crystal, space group, case, method, remark, result, expt.
Rb₂AcLaS₄, P2/m, "point defect Sb_S (next to 2 Ac, 1 La and 3 Rb), 1 in 16", CAM-B3LYP, -, theoretical gap between filled and empty levels 3.808 eV; net spin moment of the cell 1 μB; largest spin moment on one atom 0.490 μB, -
YMnPdSi₂, -, "slab cut parallel to the (100) plane, about 8 Å thick, with Cu for the outermost Mn", DFT-HSE06, -, net magnetic moment 0.4 μB per atom, -
Y7CoI12, R-3, -, DFT-HSE06, -, formation energy -1.5 eV per atom, -
Cs₂GeCl₅Br, I4mm, "point defect Te_Br, 1 in 4", r2SCAN0, -, theoretical gap between filled and empty levels 2.314 eV; net spin moment of the cell 1 μB; largest spin moment on one atom 0.646 μB, -
Cd₃SSeTe(100) surface, Imm2, 8.7 Å film, DFT-r2SCAN, -, electron affinity 4.1 eV, -
cubic SrTiO₃, -, "point defect As_Ti, 1 in 8", DFT (LDA), doubtful: the cell's symmetry or starting geometry may have kept it from a lower structure, theoretical widest gap near the Fermi level 1.989 eV; theoretical gap between filled and empty levels 0.000 eV, "undoped SrTiO3 (perovskite, Pm-3m): band gap = 3.26 eV"
Ti₃Ta₃Ge₄, Amm2, -, PET-OMat-S (machine-learned potential), -, shear modulus (Hill average) 91.71 GPa; Young's modulus (Hill average) 231.5 GPa; Poisson's ratio (Hill average) 0.262; longitudinal speed of sound in a polycrystal 5.361 km/s; transverse speed of sound in a polycrystal 3.044 km/s; elastic Debye temperature 396.6 K, -
scheelite-type CaMoO₄(001) surface, -, 11.3 Å film, rev-vdW-DF2, -, ionization potential 7.6 eV, -
InTe, C2/m, "neutral In vacancy (site 1 of 3), 36-atom cell", HSE06+D3(BJ), -, theoretical widest gap near the Fermi level 0.831 eV; largest spin moment on one atom 0.277 μB, "undoped InTe (I4/mcm): band gap = 0.22 eV (polycrystal, optical absorption)"
Pd₁₄CuBi, Amm2, -, DFT-HSE06, -, density of states within about 0.4 eV of the Fermi level 0.934 states/eV per atom, -
Hf₂Ti₂Se₇Te, -, "point defect V_Se[0] (site 7 of 7) in a sheet, 36-atom cell", DFT-r2SCAN, -, height between the outermost atoms 3.519 Å; mean outward shift of the defect site's first shell of neighbours 0.419 Å; largest shift of a host atom 0.439 Å, -
Sc2BiO2, I4/mmm, -, DFT (LDA), -, volume 16 Å³ per atom, -
Cs₂AgAuTe₂, P6̄m2, -, DFT-PBEsol, -, elastic constant C44 11.79 GPa; Poisson's ratio (Hill average) 0.287; longitudinal speed of sound in a polycrystal 2.760 km/s; transverse speed of sound in a polycrystal 1.509 km/s; elastic Debye temperature 152.1 K, -
TiVGe(001) surface, Pnma, 16.0 Å film, DFT (LDA), -, work function 4.5 eV, -
As₂O₃, -, "point defect Si_As (site 2 of 2) in a sheet, 1 in 8", DFT-PBEsol, -, net spin moment of the cell 1 μB; largest spin moment on one atom 0.136 μB, -
ZnTe, P6422, "(11-20) surface, 5.0 Å film", DFT-HSE06, -, mean distance to the nearest neighbour 2.580 Å; distance between the film's outermost nuclei 3.944 Å; shortest distance between two atoms 2.505 Å, -